{"compound": "Sb2Se3", "space_group": "Pnma", "system": "sheet, 2 layers", "method": "PBEsol+D3", "hole mass (harmonic mean over directions) [m_e]": 0.573}
{"compound": "rhombohedral tungsten(IV) sulfide", "method": "r2SCAN+rVV10", "hole mass (harmonic mean over directions) [m_e]": 0.591, "observed": "WS2 (single layer, P63/mmc): hole mass 0.4 m_e (monolayer, film, 110 K, ARPES)"}
{"compound": "calcium cadmium iodide (CaCdI4)", "space_group": "P2/m, monoclinic", "system": "atomically thin sheet, 2 ML", "method": "PBE+D3(BJ)", "remark": "doubtful", "hole mass (harmonic mean over directions) [m_e]": 0.827}
{"compound": "HfZr3Se8", "space_group": "P-3m1", "system": "sheet, 2 layers", "method": "rev-vdW-DF2", "hole mass (harmonic mean over directions) [m_e]": 0.176}